DFT results

Crystal, Symmetry, Case, observed, Theory, Remark, Result
MgCd7Se6Te2, C2, "Cl substituting for Se (site 2 of 3), 1 in 18", -, r²SCAN, -, a-axis lattice constant 13.96 Å; lattice constant b 6.235 Å; cell parameter along the c axis 12.44 Å; average distance from the impurity site to the 4 nearest atoms 2.824 Å; volume change per atom 0.945 %
CdZn2SSe2, I-4m2, -, -, r²SCAN+D4, -, cell volume per atom 23.2 Å3/atom
SrB2MnO6, R-3, -, -, r²SCAN+rVV10, -, max. atomic spin moment ms 2.670 μ_B
NbMoSe4, -, "neutral niobium vacancy in a sheet, 36-atom cell", -, r²SCAN, -, DOS near EF (about ±0.4 eV) 0.418 states/eV per atom
BaO6Cl2, Fdd2, "N substituting for O (site 2 of 3), 1 in 24", -, r²SCAN+D3(BJ), -, substitution energy 4.37 eV
Sc4CP2, Pbam, "(010) surface, 10.3 Å film", -, r²SCAN+D3(BJ), -, DOS near EF (about ±0.2 eV) 0.834 states/eV per atom
MgHg3SeTe3, R3m, "(11-20) surface, 6.8 Å film", -, HSE, -, computed band gap Eg 1.69 eV
Ba4AgGe, "C2/c, no. 15", "(001)-oriented surface, 9.2 Å film", -, HISS, -, computed band gap Eg 0.00 eV
Sc2FePt, "P4/mmm, no. 123", "(110)-oriented surface, 6.7 Å film", -, GGA-PBEsol, -, surface energy per unit area 1.89 J/m^2
HfTaSe4, "P-3m1, no. 164", "neutral tantalum vacancy, 36-atom cell, from the pure elements", -, mBEEF, doubtful: it includes the strain energy of another functional's geometry, defect formation energy 3.12 eV
ordered Cd0.2Hg0.4Zn0.4Se, "R3m, no. 160", "(11-20)-oriented surface, 4.2 Å film", -, HSE, -, computed band gap Eg 2.51 eV
Cs4RhO4, "C2/m, no. 12", -, -, TASK, -, max. atomic spin moment ms 1.653 μ_B
V3Mo5N8, "P-6m2, no. 187", "indium substitutional on molybdenum (site 1 of 3), 20% In", -, PBEsol+DMFT, -, maximum dynamically screened moment of a d shell in the paramagnetic state 0.544 μ_B; max. instantaneous d moment 1.781 μ_B
MgCu6O8, Fm-3m, "neutral O interstitial, 30-atom cell, from the pure elements", -, SevenNet-0 (machine-learned potential), -, defect formation energy 0.83 eV
chalcopyrite silver aluminium selenide, "I-42d, no. 122", "scandium substitutional on aluminum, 1 in 10", -, DFT-LDA, doubtful: it includes the strain energy of another functional's geometry, substitution energy -1.30 eV
Zn3Se2Te, "P31m, no. 157", -, -, GGA-PBEsol, -, cell volume per atom 24.2 Å3/atom
Cs2TlAs, "P2_1/m, no. 11", -, -, PET-OMat-S (machine-learned potential), without LO-TO splitting, ω_max(Γ) 116 cm-1
Zr4PtAg, "P4/mmm, no. 123", "(101)-oriented surface, 9.5 Å film", -, GGA-PBEsol, -, surface energy per unit area 1.99 J/m^2
Ba2BiTaO6, "C2/m, no. 12", "chromium substitutional on bismuth, 1 in 4", -, optPBE-vdW, doubtful: it includes the strain energy of another functional's geometry, substitution energy -1.32 eV
Na2LiRhH6, P-3m1, -, -, evGW@r²SCAN, -, computed largest spacing between adjacent energy levels near the Fermi level 5.833 eV; computed highest occupied to lowest unoccupied eigenvalue gap 5.833 eV
CuInSTe, "Cc, no. 9", "(010)-oriented surface, 8.2 Å film", -, WC, -, VBM depth below vacuum 5.03 eV
AgCu4In, "F-43m, no. 216", "neutral indium vacancy, 24-atom cell", -, r²SCAN, -, mean radial shift ⟨Δr⟩ of the defect's first neighbours (negative if inward) -0.030 Å; largest atomic shift in the host crystal 0.172 Å
manganese bromide, "P6_3mc, no. 186", "neutral bromine vacancy (site 2 of 2), 24-atom cell", "MnBr2 (P-3m1): band gap = 5.1 eV (film, 2 layers, 1.7 K, scanning tunnelling spectroscopy)", HSE, -, computed largest spacing between adjacent energy levels near the Fermi level 2.261 eV; computed highest occupied to lowest unoccupied eigenvalue gap 1.385 eV; total spin moment ms of the cell 39 μ_B; max. atomic spin moment ms 4.567 μ_B
BaLa2O4, "Fd-3m, no. 227", "neodymium substitutional on lanthanum, 1 in 8", -, MACE-MPA-0 (machine-learned potential), -, substitution energy 0.27 eV